| formula | symmetry | experiment | theory | result |
|---|---|---|---|---|
| ZnNi2O3 | P-3m1 | - | r²SCAN+U | enthalpy of formation -1.35 eV per atom |
| As2PoTe2 | C2/m | - | r²SCAN+rVV10 | volume 29.8 Å3/atom |
| rhombohedral scandium tungstate (Sc2W3O12) | R3, rhombohedral | Sc2W3O12 (Pbcn): volume 18.19 Å³/atom (11 K, diffraction) | DFT (r2SCAN) | volume 20.1 Å3/atom |
| monoclinic CoIr2MnSi2 | P21/m, monoclinic | - | DFT (r2SCAN) | total magnetic moment per atom 0.00 μ_B/atom |
| orthorhombic FeMn2Zn | Cmmm, orthorhombic | - | DFT (r2SCAN) | volume 13.5 Å3/atom |
| hexagonal CaNa6S3Se | P63mc, hexagonal | - | DFT (r2SCAN) | calculated E_g 2.99 eV |
| cubic Hf3Ir | Pm-3n, cubic | - | DFT-PBE | enthalpy of formation -0.42 eV per atom |
| orthorhombic calcium metatantalate (CaTa2O6) | Pmc21, orthorhombic | - | hybrid DFT (HSE06) | calculated minimum direct band gap 4.57 eV |
| MnAu2Zn | Fm-3m | - | DFT (r2SCAN) | crystallographic density D_x 13.32 g/cc; formation energy ΔE_cp relative to the most competing phases 9 meV atom⁻¹; E_coh 3.17 eV per atom; density of states at the Fermi level 0.34 per eV per atom |
| antiperovskite Sc3InN | Pm-3m | volume 17.60 Å³/atom (diffraction) | DFT (r2SCAN) | volume 17.7 Å3/atom |
| monoclinic Ge4Pd3Tb | C2/m, monoclinic | - | DFT (r2SCAN) | volume 17.9 Å3/atom |
| rhombohedral F2I2Th | R-3m, rhombohedral | - | r²SCAN+rVV10 | total magnetic moment per atom 0.00 μ_B/atom |
| orthorhombic CdK2O2 | Ibam, orthorhombic | - | DFT (r2SCAN) | enthalpy of formation -1.27 eV per atom |
| Na2SnSi | C2/c | - | DFT (r2SCAN) | enthalpy of formation -0.12 eV per atom |
| AuGaBi | Cmce | - | DFT (r2SCAN) | compression modulus 70 GPa |
| monoclinic Ba2O8Pt3 | C2/m, monoclinic | - | r²SCAN+rVV10 | crystallographic density D_x 8.32 g/cc; formation energy ΔE_cp relative to the most competing phases 49 meV atom⁻¹; E_coh 4.99 eV per atom |
| LiAlGe | F-43m | - | DFT (r2SCAN) | compression modulus 62 GPa |
| P4S3I2 | P21/m | - | r²SCAN+D4 | total magnetic moment per atom 0.00 μ_B/atom |
| cubic IrReSc2 | Fm-3m, cubic | - | DFT (r2SCAN) | largest atomic magnetic moment 0.20 μB; μ_0M 0.05 T; magnitude of the spin polarization at the Fermi level 7 %; energy change from FM to the most stable non-FM ordering 3 meV per magnetic atom |
| orthorhombic Cs3NbS4 | Pnma, orthorhombic | - | r²SCAN+rVV10 | volume 35.3 Å3/atom |
| MnPtSb | F-43m | ordered moment 4.02 μB (half-Heusler, for Mn, spin moment only, XMCD sum rules), saturation magnetisation 0.691 T (bulk value, approximate) | DFT-PBE | largest atomic magnetic moment 3.87 μB; μ_0M 0.78 T; magnitude of the spin polarization at the Fermi level 63 %; energy change from FM to the most stable non-FM ordering 140 meV per magnetic atom |
| rhombohedral PuCm2O5 | R-3m, rhombohedral | - | DFT (r2SCAN) | largest atomic magnetic moment 6.31 μB; μ_0M 0.00 T; energy change from FM to the most stable non-FM ordering -11 meV per magnetic atom |
| Cu2MgSiS4 | Pmn21 | - | DFT (r2SCAN) | enthalpy of formation -0.85 eV per atom |
| monoclinic GdRuSi2 | P21/m, monoclinic | - | DFT (r2SCAN) | crystallographic density D_x 7.32 g/cc; formation energy ΔE_cp relative to the most competing phases -19 meV atom⁻¹; E_coh 5.79 eV per atom; density of states at the Fermi level 0.38 per eV per atom |
| tetragonal KNi2Te2 | I4/mmm, tetragonal | - | DFT (r2SCAN) | enthalpy of formation -0.47 eV per atom |
| tetragonal InNa5O4 | P-42m, tetragonal | - | DFT (r2SCAN) | crystallographic density D_x 3.33 g/cc; formation energy ΔE_cp relative to the most competing phases 204 meV atom⁻¹; E_coh 3.28 eV per atom |
| hexagonal technetium mononitride (TcN) | P63/mmc, hexagonal | - | DFT (r2SCAN) | enthalpy of formation 0.01 eV per atom |
| Co2Mn3S4Br2 | P-4m2 | - | r²SCAN+rVV10 | calculated smallest direct bandgap minus fundamental bandgap of an isolated layer 0.14 eV; monolayer ionization potential 6.09 eV; work function difference ΔΦ between the two faces of a free-standing layer 0.00 eV; calculated band gap shift of the free-standing single layer relative to the bulk 0.02 eV; total magnetic moment per area of an isolated single layer 0 μB per nm² |
| AlSb2Se2Br5 | P-1 | - | r²SCAN+D4 | crystallographic density D_x 4.11 g/cc; formation energy ΔE_cp relative to the most competing phases 24 meV atom⁻¹ |
| cubic Al3Li2Zn3 | F-43m, cubic | - | hybrid DFT (HSE06) | calculated E_g 0.00 eV |
| rhombohedral LaTe2Tl | R-3m, rhombohedral | - | r²SCAN+rVV10 | crystallographic density D_x 6.65 g/cc; formation energy ΔE_cp relative to the most competing phases -2 meV atom⁻¹; E_coh 4.22 eV per atom |
| tetragonal Al2Au2K | I4/mmm, tetragonal | - | DFT-PBE | crystallographic density D_x 7.11 g/cc; E_coh 3.11 eV per atom; density of states at the Fermi level 0.48 per eV per atom |